Calculated properties

Compound; Symmetry; Case; Functional; Remark; Result; experimental value
Al7AuLa2; No. 99; -; LDA; -; DOS within ~0.4 eV of E_F 0.411 states/eV per atom; -
Cu8Zn4Sn4SeS15; Cm; -; HSE06; -; "computed largest E_g near the Fermi energy 1.283 eV; computed energy gap between occupied and unoccupied states 1.283 eV"; -
ScCaB4 (11-20); No. 191; 6.3 Å thick film; PBEsol; -; surface energy per unit area 2.29 J/m^2; -
radium oxide (RaO); -; (11-20) slab, thickness ≈ 12 Å, Sr substituted for the outermost Ra; HSE06; -; computed band gap 2.46 eV; -
BaSrRu2Te2O12; C2; -; LDA; doubtful: it includes the strain energy of another functional's geometry; SrRuTeO6–BaRuTeO6 mixing energy (P312 endmembers as reference) 6.980 meV per atom; -
CsCl-type thorium monoselenide (110); -; 10.2 Å thick film; TASK; -; DOS within ~0.2 eV of E_F 0.548 states/eV per atom; -
Zn3N2; Ia-3; Li substituting for Zn, 1 in 24; r2SCAN; -; ΔE_sub -0.40 eV; -
barium trisulfide (BaS3); No. 41; -; r2SCAN; -; "computed largest E_g near the Fermi energy 1.396 eV; computed energy gap between occupied and unoccupied states 1.396 eV"; BaS3 (P-421m): band gap = 2.51 eV (nanostructure, diffuse reflectance)
PtSn3S4Se4; No. 6; neutral vacant Sn site (Va_Sn) (next to 2 S and 4 Se), supercell size: 24 atoms; rVV10; -; "computed largest E_g near the Fermi energy 0.312 eV; computed energy gap between occupied and unoccupied states 0.312 eV"; -
BaAu3Si; I4mm; Zn substituting for Au (9-fold site), 1 in 15; optB88-vdW; -; DOS within ~0.4 eV of E_F 0.400 states/eV per atom; -
TiPo; P63/mmc; Hf substituting for Ti, 25% Hf; v2-sregTM; -; DOS within ~0.4 eV of E_F 0.701 states/eV per atom; -
tantalum(IV) selenide (TaSe2); No. 8; -; r2SCAN+D3(BJ); -; cell volume per atom 21.9 Å³/atom; TaSe2 (P63/mmc): volume = 21.75 Å³/atom (diffraction)
Sn2Ag2Ba (100); No. 139; 7.2 Å thick film; r2SCAN; -; surface energy per unit area 0.76 J/m^2; -
LaPtGe2; P21/m; neutral La vacancy, 32-atom cell; HSEsol; -; DOS within ~0.4 eV of E_F 0.345 states/eV per atom; -
vacancy-ordered double perovskite rubidium hexaiodotellurate(IV); No. 128; neutral I-on-Te antisite defect (I_Te), supercell size: 36 atoms; r2SCAN; -; "M_tot per cell 1 μB; largest single-site spin moment (m_max) 0.303 μB"; -
Sn2Pb3S5; No. 12; -; HSE06; -; cell volume per atom 25.7 Å³/atom; -
ScGeSe; No. 129; neutral vacant Ge site (Va_Ge), 24-atom host supercell, chemical potentials taken from the elemental phases; r2SCAN; doubtful; ΔE_f 0.68 eV; -
GaCuAu4 (010); No. 65; 21.7 Å thick film; HSE06; -; computed band gap 0.00 eV; -
GaBAs2; No. 156; -; HISS; -; "computed largest E_g near the Fermi energy 1.024 eV; computed energy gap between occupied and unoccupied states 1.024 eV"; -
Al3Rh2Ru; No. 123; neutral B interstitial defect (B_i), supercell size: 24 atoms; optB86b-vdW; -; DOS within ~0.4 eV of E_F 0.258 states/eV per atom; -
Ta3YN6; No. 11; -; r2SCAN+SOC; -; E_form -1.38 eV atom⁻¹; -
Mo5Ge3; No. 15; Mo-site Pb (Pb_Mo) (6-fold site), on 1 of 20 sublattice sites; HSE06; -; DOS within ~0.4 eV of E_F 0.491 states/eV per atom; -
NaBa4B3N6; Im-3m; Sr substituting for Ba, 1 in 16; r2SCAN+D3(BJ); -; "computed largest E_g near the Fermi energy 2.622 eV; computed energy gap between occupied and unoccupied states 2.622 eV"; -
Mo6W3Nb (100); No. 11; 14.9 Å thick film; r2SCAN+SOC; doubtful: it includes the strain energy of another functional's geometry; surface energy per unit area 3.36 J/m^2; -